First-principles data

crystal; symmetry; case; method; remark; computed band gap [eV]; experiment
Ti6GaC; R-3; -; GGA-PBEsol; -; 0.00; -
monoclinic AgBi2ClS3(010) surface; #11; 6.0 Å film; HSE06@PBE; -; 1.90; -
monoclinic ordered Si0.5Ge0.5N2; #14; -; HSE06 hybrid DFT; -; 4.69; -
rhombohedral W-Ni compound W4Ni9(10-11) surface; #166; 3.9 Å film; GGA-PBEsol; -; 0.00; -
trigonal IKO6Pt; #149; -; sX-LDA; -; 3.92; -
rhombohedral Au-In-Bi compound Au6In5Bi; #155; -; GGA-PBEsol; -; 0.00; -
tetragonal Ca-Mg-In compound Ca3MgIn4(110) surface; #123; 13.1 Å film; r2SCAN meta-GGA; -; 0.00; -
monoclinic ordered GeS0.5Se0.5; #14; two-dimensional crystal, 1 layer; GW (G₀W₀@r2SCAN); -; 2.36; bulk GeS0.5Se0.5 (alloy, Pnma): band gap = 1.38 eV (polarised absorption and photoreflectance)
SiGe2N4; P21/m; (010) surface, 6.0 Å film; optB86b-vdW; -; 1.40; -
monoclinic Ba-Au-Ag-Zn compound Ba2Au6AgZn; #12; -; GGA-PBEsol; -; 0.00; -
Ca2AuN; Cmcm; -; r2SCAN+D4; -; 0.00; -
trigonal CaMg2O8P2(10-11) surface; #147; 3.8 Å film; HSE06 hybrid DFT; -; 6.20; -
TaRu3; P63/mmc; -; HSEsol; -; 0.00; -
tetragonal tantalum aluminum oxide (Ta2AlO6); #136; (001)-oriented surface, 4.5 Å film; r2SCAN+SOC; doubtful: a missing or small moment may come from starting with too little spin, or none; 0.00; -
tetragonal Mg-La-Pd-Al compound MgLaPd2Al; #129; -; r2SCAN meta-GGA; -; 0.00; -
rhombohedral zirconium gallium nitride (Zr2GaN); #166; -; HSEsol; -; 0.00; -
orthorhombic rubidium titanium fluoride (Rb2TiF5); #71; -; DFT-LDA; -; 0.00; -
perovskite IrO3Sr; #62; -; DFT-LDA; -; 0.00; band gap = 0 eV (a metal, no gap)
SrCa4MgO6; C2/m; -; vdW-DF-cx; -; 3.75; -
BaAu2Si; I41/amd; (110) surface, 5.6 Å film; HSE06 hybrid DFT; -; 0.00; -
hexagonal Y-Cu-In compound YCuIn(10-10) surface; #189; 6.4 Å film; HSE06 hybrid DFT; -; 0.00; -
tetragonal Ni-Cu compound NiCu4(101) surface; #139; 5.0 Å film; GGA-PBEsol; -; 0.00; bulk Cu0.8Ni0.2 (alloy): band gap = 0 eV (metallic, no gap)
cubic La-Ni-Ga compound La2NiGa6(111) surface; #225; 15.3 Å film; GGA-PBEsol; -; 0.00; -
Ti3TaMo8; Immm; (001) surface, 9.5 Å film; r2SCAN meta-GGA; -; 0.00; -
tetragonal Nb-Fe-Ni-Sn compound Nb2FeNiSn2; #122; -; HSE06 hybrid DFT; -; 0.64; -
tetragonal AsCuPdSbSr(100) surface; #129; 4.5 Å film; GGA-PBEsol; -; 0.00; -
triclinic Ag3Cd2Ge2LiSe6Te2; #1; -; HSE06 hybrid DFT; -; 0.95; -
monoclinic Al2Bi3Cd3GaTe3; #8; -; HSE06 hybrid DFT; -; 0.19; -
TiNiAs; Pnma; (001) surface, 10.6 Å film; GGA-PBEsol; -; 0.00; -
AgNi2GaF8; Cmmm; (100) surface, 10.0 Å film; r2SCAN meta-GGA; -; 0.56; -
tetragonal Mg-Ti-Pt compound Mg4TiPt5; #123; -; HSE06 hybrid DFT; -; 0.00; -
rhombohedral vanadium trioxide (V2O3); #148; -; HSE03; -; 0.00; V2O3 (monoclinic, antiferromagnetic insulator, C2/c): band gap = 0.75 eV (single crystal, optical conductivity)